First-principles data

We ran PBE on a substitutional Cd impurity at the Ga site (Cd$_{\mathrm{Ga}}$) (site 2 of 3) in Ga$_{3}$InO$_{6}$ in R3 (1 in 12) (remark: doubtful: a missing or small moment may come from starting with too little spin, or none) and found that its theoretical largest energy gap near the Fermi level is 2.124 eV and its theoretical ε(lowest unoccupied) − ε(highest occupied) is 0.000 eV. Measurements on In0.5Ga1.5O3 (alloy, monoclinic beta-Ga2O3 type (dominant), C2/m) find a band gap of 4.55 eV (film).

When Zn substituting for Cu in NiCuSi in F-43m (1 in 8) is calculated with PBEsol, the DOS near E$_{F}$ (about ±0.4 eV) is 0.460 states/eV per atom.

We ran PBE on a substitutional Ge impurity at the Mn site (Ge$_{\mathrm{Mn}}$) (site 2 of 2) in Li$_{2}$Mn$_{3}$NbO$_{8}$ in C2/m (1 in 6) and found that its total magnetization of the cell is 11 Bohr magnetons and its largest single-site spin moment (m$_{max}$) is 3.540 Bohr magnetons.

When a (110) slab of C$_{2}$GeSi in P4/mmm (4.2 Å film) is calculated with PBEsol (remark: doubtful: it includes the strain energy of another functional's geometry), the surface energy is 1.19 J m⁻².

When Bi substituting for Se in WMoS3Se in P3m1 (1 in 4) is calculated with HSE06, the theoretical largest energy gap near the Fermi level is 0.958 eV and the theoretical ε(lowest unoccupied) − ε(highest occupied) is 0.000 eV.

We ran r2SCAN+SOC on a neutral Ti-on-Nb antisite in Ti5Nb in P6/mmm (36-atom cell) and found that its DOS near E$_{F}$ (about ±0.4 eV) is 1.145 states/eV per atom.

When a neutral As-on-P antisite (As$_{\mathrm{P}}$) (site 1 of 2) in AsGa$_{3}$P$_{2}$ in P3m1 (24-atom cell, from the pure elements) is calculated with PBE, the E$_{f}$ is 0.18 eV.

We ran MACE-MPA-0+D3(BJ) (machine-learned potential) on a substitutional Cl impurity at the O site (Cl$_{\mathrm{O}}$) (next to 1 Cd, 1 Mg and 4 Zn) in CdMg$_{2}$O$_{4}$Zn in P4mm (1 in 16) (remark: doubtful: it relaxed to a cell whose proportions differ from the given one's by over 8%) and found that its substitutional energy is 2.56 eV.

When a (11$\bar{2}$0) slab of MoO$_{6}$SnSr in P312 (5.3 Å film) is calculated with HSE06@PBE, the conduction band minimum below the vacuum level is 4.87 eV.

When a sheet of SSeSn in P2/m (2 layers) is calculated with PBE0, the ionisation energy is 6.99 eV.

When zirconium titanate in I4$_{1}$/a is calculated with PET-MAD-S 1.6 (machine-learned potential) (remark: doubtful: the cell and its end members may not have kept one structure), the ZrO$_{2}$–TiO$_{2}$ mixing energy (P42/nmc endmembers as reference) is -62.27 meV per atom.

We ran BLYP+D3 on a substitutional In impurity at the Zn site (In$_{\mathrm{Zn}}$) in HgS$_{2}$Zn in P3m1 (1 in 9) (remark: doubtful: it includes the strain energy of another functional's geometry) and found that its substitutional energy is 0.44 eV.

When MoSSe in P3m1 is calculated with HSE06, the theoretical direct band gap is 1.635 eV.

We ran PBE on a substitutional S impurity at the P site (S$_{\mathrm{P}}$) in Ga$_{4}$N$_{3}$P in P$\bar{4}$3m (1 in 4) (remark: doubtful: it includes the strain energy of another functional's geometry) and found that its substitutional energy is -0.96 eV.

When galena (lead sulphide) is calculated with PBE0, the theoretical band gap E$_{g}$ is 1.47 eV. In the lab, it shows a band gap of 0.41 eV (direct).

We ran HSE06 on arsenopyrite (iron sulfarsenide) (remark: doubtful) and found that its theoretical direct band gap is 1.607 eV. As measured, FeAsS (P21/c) has a band gap of 0.78 eV.